According to r2SCAN+rVV10, tetragonal YRhBi2 (#129) has a mean atomic volume of 24.3 Å3/atom.

At the r²SCAN level, Ag3Zn12Ga (P4/mmm) shows a mean atomic volume of 14.9 Å3/atom.

According to r²SCAN, rhombohedral Y2MnRh3 (#166) has a mean atomic volume of 17.8 Å3/atom.

According to r²SCAN, rhombohedral Hf2NiAl3 (#166) has a mean atomic volume of 16.1 Å3/atom.

According to r²SCAN, orthorhombic ScPt2Cu (#47) has a mean atomic volume of 15.3 Å3/atom.

According to r2SCAN+rVV10, rhombohedral Y7RuI12 (#148) has a mean atomic volume of 37.0 Å3/atom.

According to r²SCAN, HfNiRhIn (F-43m) has a mean atomic volume of 16.1 Å3/atom.

According to r²SCAN, tetragonal Sr2Zn4GaSi3 (#115) has a mean atomic volume of 19.2 Å3/atom.

At the r²SCAN level, TaVRh2 (P4/mmm) shows a mean atomic volume of 14.6 Å3/atom.

At the r²SCAN level, ScVP (P4/nmm) shows a mean atomic volume of 15.3 Å3/atom.

According to r²SCAN, cubic Mn2CrGe (#216) has a mean atomic volume of 14.6 Å3/atom.

As measured, Sm5Ga3 (P4/ncc) has a volume of 26.99 Å³/atom (293 K, diffraction). At the r²SCAN level, tetragonal Sm5Ga3 (#140) shows a mean atomic volume of 27.2 Å3/atom.

At the r²SCAN level, rhombohedral Ni3CuSi6 (#166) shows a mean atomic volume of 13.1 Å3/atom.

At the r²SCAN level, Rh5Pt (Cmmm) shows a mean atomic volume of 14.0 Å3/atom.

At the r²SCAN level, rhombohedral Rb2U3RuO12 (#166) shows a mean atomic volume of 17.8 Å3/atom.

According to r2SCAN+rVV10, monoclinic LiScCl4 (#10) has a mean atomic volume of 22.4 Å3/atom.

According to r²SCAN, monoclinic Ce4Ge5Si2 (#10) has a mean atomic volume of 22.5 Å3/atom.

According to r2SCAN+U, triclinic HgCr2(P2O7)2 (#2) has a mean atomic volume of 12.0 Å3/atom.

At the r²SCAN level, tetragonal Rh5Cu2GaB2 (#127) shows a mean atomic volume of 12.1 Å3/atom.

At the r²SCAN level, LaZr2Ga2 (I4/mmm) shows a mean atomic volume of 24.0 Å3/atom.

At the r²SCAN level, orthorhombic Y2Fe2Ir3B4 (#69) shows a mean atomic volume of 13.4 Å3/atom.

According to r²SCAN, hexagonal La5MgAl3 (#193) has a mean atomic volume of 29.6 Å3/atom.

In the lab, Rb2Na4P6O18·6H2O (P-1) shows a volume of 11.93 Å³/atom (diffraction). According to r²SCAN, triclinic Rb2Na4P6O18·6H2O (#2) has a mean atomic volume of 11.8 Å3/atom.

At the r²SCAN level, ScHf3Ni2 (Pmc21) shows a mean atomic volume of 18.2 Å3/atom.

At the r2SCAN+U level, monoclinic NaMn(AsO4)(CO3) (#4) shows a mean atomic volume of 13.7 Å3/atom.

At the r²SCAN level, rhombohedral SrPt4ZnSb (#148) shows a mean atomic volume of 18.6 Å3/atom.

At the r2SCAN+rVV10 level, Y2OTe2 (C2/m) shows a mean atomic volume of 24.4 Å3/atom.

At the r2SCAN+rVV10 level, monoclinic Nb2PtSe4S2 (#12) shows a mean atomic volume of 21.4 Å3/atom.

At the r2SCAN+rVV10 level, rhombohedral Rb4Ac3ScS8 (#166) shows a mean atomic volume of 30.4 Å3/atom.

At the r²SCAN level, Ta5Pd2 (I4/mmm) shows a mean atomic volume of 17.1 Å3/atom.

At the r²SCAN level, cubic FeCoAlSi (#216) shows a mean atomic volume of 10.7 Å3/atom.

According to r²SCAN, orthorhombic Cr2CoB2 (#65) has a mean atomic volume of 9.1 Å3/atom.